Computed values

According to DFT-PBEsol, lonsdaleite Si (+1% axial strain in the [11-20] direction) has a mean atomic volume of 20.1 A^3/atom. In the lab, unstrained Si (Fd-3m) shows a volume of 20.02 Å³/atom (300 K, diffraction).
According to DFT-r2SCAN, 4H-Ag has a mean atomic volume of 17.3 A^3/atom. In experiments on it, the volume is 18.04 Å³/atom (diffraction).
According to DFT-PBEsol, Cu3Sc2GaO6 (space group C2/m) has a mean atomic volume of 12.1 A^3/atom.
At the DFT-PBEsol level, ZnGeN2 (space group R-3m) (-0.5% (0001) biaxial strain) shows a mean atomic volume of 9.4 A^3/atom. Measurements on unstrained ZnGeN2 (Pna21) find a volume of 11.40 Å³/atom (diffraction).